| crystal | symmetry | system | theory | remark | result | experimental value |
|---|---|---|---|---|---|---|
| Pd$_2$SnTi | Fm-3m | keeping the TiNi$_2$Sn lattice | GGA-PBEsol | - | N(E) within ~0.2 eV of E$_F$ 0.581 states/eV per atom; ⟨v$_F$⟩ 3.538 10⁵ m/s | - |
| AgRh$_3$Sc$_4$ | Im-3m | - | LDA | - | formation enthalpy -0.82 eV/atom | - |
| ZnAl2O4 spinel | Fd-3m | - | revPBE | - | atomic volume 9.9 Å3/atom | volume 9.46 Å³/atom (diffraction) |
| Bi$_2$O$_2$Se | I4/mmm | +2.25% (001) biaxial strain | HSE06@PBE | - | calculated energy band gap 0.89 eV | - |
| TaNbC2 | P4/mmm | - | GGA-PBEsol | - | C$_{13}$ 150.7 GPa; C$_{33}$ 703.8 GPa; C$_{44}$ 170.7 GPa; free-carrier plasma energy averaged over all directions 7.780 eV; Drude plasma frequency for light polarized in the basal plane 7.748 eV; c-axis Drude plasma frequency 7.845 eV | - |
| TiCoIr2 | P4mm | - | GGA-PBE | doubtful: it includes the strain energy of another functional's geometry | formation enthalpy -0.20 eV/atom | - |
| LiSe$_2$Tl | I-42d | - | HSE06 | - | calculated energy band gap 1.69 eV | - |
| C$_3$Ta$_2$Ti | P-3m1 | - | r²SCAN | - | formation enthalpy -0.88 eV/atom | - |
| AgTi | P4/nmm | - | r²SCAN | - | N(E) within ~0.2 eV of E$_F$ 0.567 states/eV per atom; ⟨v$_F$⟩ 3.899 10⁵ m/s; free-carrier plasma energy averaged over all directions 4.035 eV; Drude plasma frequency for light polarized in the basal plane 4.399 eV; c-axis Drude plasma frequency 3.186 eV; orientation-averaged ρλ product 13.41 10⁻¹⁶ Ω m² | - |
| C$_2$TiW | Pmm2 | - | GGA-PBEsol | - | N(E) within ~0.2 eV of E$_F$ 0.837 states/eV per atom; ⟨v$_F$⟩ 2.661 10⁵ m/s; isotropic shear modulus μ (Hill approximation) 138.2 GPa; aggregate Young's modulus Y (VRH) 358.3 GPa; free-carrier plasma energy averaged over all directions 4.453 eV; orientation-averaged ρλ product 8.542 10⁻¹⁶ Ω m² | - |
| breithauptite (NiSb) | - | - | GGA-PBEsol | - | θ$_D$^el 327.2 K | - |
| CNNbV | P3m1 | - | GGA-PBEsol | - | θ$_D$^el 725.9 K | - |
| cubic AsB | - | at a pressure of 12 GPa | GW (G0W0@PBE) | - | calculated E$_g$^dir 4.231 eV | AsB (zinc blende, F-43m) at ambient pressure: smallest direct gap 4.12 eV (300 K, spectroscopic ellipsometry) |
| HfN$_3$NbTi | I4mm | - | GGA-PBEsol | - | N(E) within ~0.2 eV of E$_F$ 0.376 states/eV per atom; isotropic shear modulus μ (Hill approximation) 161.9 GPa; aggregate Young's modulus Y (VRH) 408.5 GPa; C$_{11}$ 524.5 GPa; C$_{12}$ 266.3 GPa; C$_{13}$ 112.8 GPa | - |
| CaCu$_5$ | P6/mmm | - | GGA-PBEsol | - | atomic volume 14.5 Å3/atom | - |
| AlIn$_2$N$_3$ | P-3m1 | under uniaxial strain of -2.4% in the [0001] direction | GGA-PBEsol | - | average Poisson strain 0.506 % | - |
| Mg$_2$Si | Fm-3m | -1.6% (001) biaxial strain | PET-MAD-S 1.6+D3(BJ) (machine-learned potential) | - | energy relative to the unstrained structure 5.053 meV/atom; average in-plane stress (tensile positive) -2.498 GPa | - |
| TaW | P4/mmm | (3,3) superlattice | r²SCAN | - | atomic volume 16.8 Å3/atom | - |
| N$_3$Na | R-3m | - | SevenNet-0 (machine-learned potential) | without LO-TO splitting | highest Γ-point phonon frequency 2154 cm⁻¹ | - |
| Ag | Fm-3m | - | WC | - | atomic volume 17.0 Å3/atom | volume 17.06 Å³/atom (diffraction) |
| w-InN | - | +3.6% (0001) biaxial strain | GGA-PBEsol | - | a-axis length 3.658 Å; c 5.531 Å; density 6.674 g/cm³; mean distance to the closest neighbouring atom 2.177 Å; shortest In–neighbor distance in the first coordination shell 2.177 Å; d$_{max}$ from In to its first coordination shell 2.193 Å | unstrained InN (P63mc): a = 3.533, c = 5.692 Å; unstrained InN (hexagonal, P63mc): density 6.88 g/cm³ (298 K) |
| Nowotny–Juza AsLiMg | - | at a pressure of 20 GPa | LDA+SOC | - | conduction-band effective mass 0.27 m_0 | - |
| Al$_2$GaN$_3$ | P3m1 | under biaxial strain of -3% in the (0001) plane, other dimensions fixed | HSE06 | - | calculated E$_g$^dir 4.643 eV | Al2GaN3 (alloy, P63mc): band gap 4.87 eV (film, optical transmittance and reflectance) |
| AlB2-type B$_2$Nb | P6/mmm | - | r²SCAN | - | formation enthalpy -0.76 eV/atom | formation enthalpy -60 kcal/mol, or -0.867 eV/atom (298 K) |